Computed values

[revPBE] MnSiN2 (Pna21): calculated band gap = 1.70 eV; vs expt.: band gap = 3.5 eV (powder, diffuse reflectance)
[revTPSS] ZrAl (#123), +1.6% uniaxial strain along [001]: electronic DOS in a window of about ±0.2 eV centered on the Fermi energy = 0.744 states/eV per atom, mean carrier speed at the Fermi energy = 4.919 10⁵ m/s, strain energy = 1.694 meV/atom, uniaxial stress σ (positive in tension) = 1.609 GPa
[GGA-PBE] nickel bromide, free-standing 2D crystal, on the lattice of NiCl2: average nearest-neighbour interatomic distance = 2.504 Å, z_max − z_min of the atomic positions = 2.974 Å, average distance from the Br site to its 3 nearest neighbors = 2.504 Å
[SevenNet-l3i5 (machine-learned potential)] Pb2ZrHfO6 (#25): formation enthalpy = -2.49 eV/atom
[HSE06@PBE] MgZn5S6 (Cm): calculated direct band gap = 3.316 eV
[LDA] MgZn (#187), +0.75% biaxial strain in the (0001) plane: frequency of the lowest Γ-point optical mode (negative values denote imaginary frequencies) = 143.7 1/cm
[GGA-PBE] SnGe3Si2N8 (#6), +1% biaxial strain in the (010) plane: length of lattice vector a = 8.118 Å, b = 3.085 Å, lattice parameter c = 8.220 Å, crystal density = 4.677 g/cm^3, average nearest-neighbour interatomic distance = 1.819 Å, minimum distance from Ge to its nearest neighbors = 1.858 Å
[PW91] alpha-tungsten disilicide: electronic DOS in a window of about ±0.2 eV centered on the Fermi energy = 0.089 states/eV per atom